DFT results

Within r²SCAN+D3(BJ), an atomically thin sheet of InS (indium sulfide) is found to have an E_vac − E_VBM of 6.62 eV.
Within r²SCAN, orthorhombic BaSi2 (pressure: 8 GPa) is found to have a length of lattice vector a of 8.466 Å, a unit-cell edge length b of 6.417 Å, a c of 11.00 Å, a calculated density of 4.301 g/cm3, a mean nearest-neighbor separation of 2.647 Å and a minimum first-shell coordination distance d_min of Ba of 3.222 Å. In the lab, BaSi2 (Pnma) shows a = 8.92, b = 6.75, c = 11.57 Å (diffraction, on the paper's own axes). In the lab, BaSi2 (orthorhombic BaSi2 type, Pnma) at ambient pressure shows a density of 3.68 g/cm³.
Within HSE06, monoclinic MgCd2Sn2O5 (magnesium cadmium tin oxide) (Cm, No. 8) (in the MgCd2Zn2O5 lattice) is found to have a theoretical band-gap energy of 0.00 eV.
cubic RuPtP (ruthenium platinum phosphide) (F-43m, No. 216) was studied in rev-vdW-DF2 (remark: doubtful: it includes the strain energy of another functional's geometry), where its E_f equals -0.42 eV per atom.
KAuCdTe2 (P2/c) was studied in HSE06, where its theoretical band-gap energy equals 2.37 eV.
triclinic Cr2VNb2N5 (chromium vanadium niobium nitride) (P1, No. 1) (P1 ordering) was studied in MACE-MPA-0 (machine-learned potential), where its aggregate shear-wave velocity VS equals 3.269 km s⁻¹ and its elastic Debye temperature θD equals 514.4 K.
Within rVV10, monoclinic PdOF3 (C2/m, No. 12) is found to have a volume of 13.5 Å³/atom.
cubic BaSrLuFeO6 (F-43m, No. 216) was studied in r²SCAN, where its maximum local spin moment equals 2.558 μ_B.